Calculated properties

| Formula | Space group | Case | Functional | Result | lab value |
|---|---|---|---|---|---|
| Ta2VTiC2 | No. 156 | - | DFT-PBEsol | density of states within about 0.2 eV of the Fermi level 0.647 states/eV per atom; Drude plasma energy (mean over directions) 2.942 eV; Drude plasma energy (in the basal plane) 3.083 eV; resistivity times mean free path, ρλ (mean over directions) 14.24 10⁻¹⁶ Ω m²; resistivity times mean free path, ρλ (in the basal plane) 13.20 10⁻¹⁶ Ω m²; resistivity times mean free path, ρλ (along c) 16.90 10⁻¹⁶ Ω m² | - |
| 2H-Ag | - | - | revPBE | density of states within about 0.2 eV of the Fermi level 0.289 states/eV per atom; mean Fermi velocity 13.39 10⁵ m/s; Drude plasma energy (mean over directions) 8.922 eV; Drude plasma energy (in the basal plane) 8.949 eV; Drude plasma energy (along c) 8.866 eV; resistivity times mean free path, ρλ (mean over directions) 8.738 10⁻¹⁶ Ω m² | Ag (Fm-3m): plasma energy 9.1 eV (Drude model parameter), plasma energy 8.81 eV, plasma energy 9.02 eV (Drude fit to optical data) |
| V | Im-3m | +0.5% uniaxial strain along [001] | DFT-r2SCAN | density of states within about 0.2 eV of the Fermi level 1.664 states/eV per atom; mean Fermi velocity 4.131 10⁵ m/s; Drude plasma energy (mean over directions) 8.195 eV; Drude plasma energy (in the basal plane) 8.213 eV; Drude plasma energy (along c) 8.159 eV; resistivity times mean free path, ρλ (mean over directions) 3.527 10⁻¹⁶ Ω m² | unstrained V (Im-3m): plasma energy 5.16 eV (Drude fit by eye to infrared optical constants), plasma energy 4.9 eV (295 K, Drude fit), plasma energy 4.92 eV (from infrared Drude fit, optical) |
| InCu2Sb | P-6m2 | - | DFT-PBEsol | density of states within about 0.2 eV of the Fermi level 0.299 states/eV per atom; mean Fermi velocity 10.04 10⁵ m/s; shear modulus (Hill average) 40.87 GPa; Young's modulus (Hill average) 107.0 GPa; elastic constant C11 136.4 GPa; elastic constant C12 83.42 GPa | - |
| AlB2-type YB2 | P6/mmm | +0.75% biaxial strain in the (10-10) plane | DFT-PBE | density of states within about 0.2 eV of the Fermi level 0.325 states/eV per atom; mean Fermi velocity 6.027 10⁵ m/s | - |
| AgCd | No. 221 | +2.4% strain along [111], no Poisson relaxation | DFT-r2SCAN | density of states within about 0.2 eV of the Fermi level 0.244 states/eV per atom; mean Fermi velocity 15.99 10⁵ m/s; Drude plasma energy (mean over directions) 9.250 eV; Drude plasma energy (in the basal plane) 9.235 eV; Drude plasma energy (along c) 9.280 eV; resistivity times mean free path, ρλ (mean over directions) 9.117 10⁻¹⁶ Ω m² | - |
| TaAl3 | No. 123 | - | DFT-r2SCAN | density of states within about 0.2 eV of the Fermi level 0.371 states/eV per atom; mean Fermi velocity 6.469 10⁵ m/s; Drude plasma energy (mean over directions) 6.003 eV; resistivity times mean free path, ρλ (mean over directions) 10.81 10⁻¹⁶ Ω m² | - |
| Ta3VC4 | No. 65 | - | DFT-PBE | density of states within about 0.2 eV of the Fermi level 0.381 states/eV per atom | - |
| LaZn | No. 221 | ε_biax = -0.5% in the (110) plane | revPBE | density of states within about 0.2 eV of the Fermi level 1.039 states/eV per atom; mean Fermi velocity 4.032 10⁵ m/s; energy relative to the unstrained cell 0.213 meV/atom; mean in-plane stress, positive in tension -0.380 GPa | - |
| Ta2GaC MAX phase | P63/mmc | - | DFT-r2SCAN | density of states within about 0.2 eV of the Fermi level 0.359 states/eV per atom | - |
| HfNb3N4 | No. 187 | - | DFT-r2SCAN | density of states within about 0.2 eV of the Fermi level 0.191 states/eV per atom; shear modulus (Hill average) 196.6 GPa; Young's modulus (Hill average) 488.5 GPa; elastic constant C11 597.7 GPa; elastic constant C12 196.5 GPa; elastic constant C13 152.1 GPa | - |
| Ta2WN3 | P-6 | - | DFT-PBE | density of states within about 0.2 eV of the Fermi level 0.371 states/eV per atom | - |